Computed values

formula	symmetry	case	theory	remark	result	experiment
ordered InGa0.5Al0.5O3	No. 8	+1.5% biaxial strain in the (001) plane	GGA-PBEsol	-	hole mass (harmonic mean over directions) 2.622 m_e; energy relative to the unstrained cell 3.331 meV/atom; mean in-plane stress, positive in tension 3.231 GPa	-
LiAg	No. 221	on the lattice of MgAg	PET-OMAD-S (machine-learned potential)	-	elastic constant C11 19.77 GPa; elastic constant C12 20.94 GPa; elastic constant C44 23.61 GPa	-
ordered CoNiGe0.5Si1.5	No. 6	-	SevenNet-l3i5 (machine-learned potential)	doubtful: it relaxed to a cell whose proportions differ from the given one's by over 8%	lowest optical phonon at the zone centre (negative if imaginary) 135.0 cm⁻¹	-
TiO2 (titania)	No. 154	+0.8% biaxial strain in the (0001) plane	rev-vdW-DF2	-	lowest optical phonon at the zone centre (negative if imaginary) 103.7 cm⁻¹	-
wurtzite indium(III) antimonide	-	-	LDA	-	volume 33.7 Å³ per atom	InSb (F-43m): volume 34.12 Å³/atom (diffraction)
Si5CGe4	No. 44	+1.5% biaxial strain in the (001) plane	MACE-MPA-0 (machine-learned potential)	-	energy relative to the unstrained cell 2.473 meV/atom; mean in-plane stress, positive in tension 1.362 GPa	-
ordered Mg0.25Cd0.25Zn0.5S	No. 156	+3% uniaxial strain along [0001], other dimensions held	GGA-PBEsol	-	calculated smallest direct gap 1.460 eV	-
Sr2RuTaO6	No. 123	-0.8% biaxial strain in the (001) plane	GGA-PBEsol	-	magnetic moment 0.10 μB per atom	-
ordered YIn0.5Ga0.5O3	No. 187	-	r²SCAN	doubtful: it includes the strain energy of another functional's geometry	formation energy -2.94 eV per atom	-
InScO3	No. 155	on the lattice of InGaO3	LDA	-	calculated band gap 3.14 eV	-
3C-SiC	F-43m	+2% uniaxial strain along [110]	PW91	-	hole mass (harmonic mean over directions) 0.490 m_e; energy relative to the unstrained cell 5.615 meV/atom; uniaxial stress, positive in tension 8.554 GPa	unstrained SiC (3C, F-43m): hole mass 0.45 m_e
ordered Ta0.75Nb0.25	No. 225	-	GGA-PBEsol	-	density 14.96 g/cm³; mean distance to the nearest neighbour 2.841 Å; lattice constant a 6.560 Å; mean distance from the Ta site to its 8 nearest neighbours 2.841 Å	-
GaAlAs2	Cm	-0.8% biaxial strain in the (100) plane	revPBE	-	calculated smallest direct gap 1.081 eV	-
geikielite (magnesium metatitanate)	-	-	GGA-PBEsol	-	static dielectric constant 18.7	static permittivity 17.3 (ceramic, microwave, near 10 GHz; sintered at 1350 C from mechanically activated powder)
3R-molybdenum diselenide	-	-0.75% biaxial strain in the (0001) plane	rev-vdW-DF2	-	electron effective mass 0.59 electron masses	MoSe2 (1H monolayer, P63/mmc): electron mass 0.8 m_e (monolayer, temperature dependence of Shubnikov-de Haas oscillation amplitude)
PbCaHf2O6	P4/mmm	-	GGA-PBE	-	lowest optical phonon at the zone centre (negative if imaginary) -189.9 cm⁻¹	-
LiAgV2F8	No. 63	-	PBE+U	-	volume 11.4 Å³ per atom	-
Sb2Se3	Immm	-	GGA-PBEsol	-	density of states within about 0.2 eV of the Fermi level 0.589 states/eV per atom	-
Bi2O3 (bismuth trioxide)	No. 167	-	LDA	-	volume 15.7 Å³ per atom	Bi2O3 (P-421c): volume 16.91 Å³/atom (diffraction)
GaCu2	I4/mmm	-	r2SCAN+rVV10	-	density of states within about 0.2 eV of the Fermi level 0.235 states/eV per atom; mean Fermi velocity 11.32 10⁵ m/s	-
TiTaNbC3	No. 107	-	SevenNet-l3i5 (machine-learned potential)	-	formation energy -0.72 eV per atom	-
NbRu3O8	No. 65	-1.5% uniaxial strain along [100]	revPBE	-	volume 11.2 Å³ per atom	-
In4P2AsSb	P-4m2	at 4 GPa	HSE06	-	calculated band gap 0.75 eV	-
Ni3ISn2N	No. 160	-1% uniaxial strain along [1-100]	MACE-MPA-0 (machine-learned potential)	-	volume 17.3 Å³ per atom	-
In3PSb2	No. 44	-	LDA	-	shear modulus (Hill average) 25.52 GPa; Young's modulus (Hill average) 65.95 GPa; Poisson's ratio (Hill average) 0.292; Vickers hardness (empirical estimate) 3.854 GPa; longitudinal speed of sound in a polycrystal 3.935 km/s; transverse speed of sound in a polycrystal 2.132 km/s	-
YTiAl2O6	No. 121	on the lattice of YLuAl2O6	r²SCAN	-	largest spin moment on one atom 0.765 μB	-
AlCu	P-1	-	r²SCAN	-	density of states within about 0.2 eV of the Fermi level 0.209 states/eV per atom	-
ordered Mg0.2Zn0.8O	No. 160	-	MACE-MPA-0 (machine-learned potential)	-	volume 12.4 Å³ per atom	-
W2MoO9	No. 164	-	PET-OMat-S (machine-learned potential)	without LO-TO splitting	highest zone-center phonon 981 cm⁻¹	-
Zn3Mn4O6F6	No. 217	-	PBE+U	-	lattice constant a 8.206 Å	-
ordered In0.6Al0.4P	No. 160	+2.4% uniaxial strain along [0001]	GGA-PBEsol	-	lattice constant a 4.018 Å; lattice constant c 50.75 Å; density 3.885 g/cm³; mean distance to the nearest neighbour 2.459 Å; shortest distance from Al to its first shell of neighbours 2.383 Å; longest distance from Al to its first shell of neighbours 2.440 Å	-
CdAg	Pm-3m	-	GGA-PBE	-	density 9.373 g/cm³; mean distance to the nearest neighbour 2.938 Å; lattice constant a 3.392 Å; mean distance from the Cd site to its 8 nearest neighbours 2.938 Å	a = 3.33 Å (β', CsCl type, 298 K)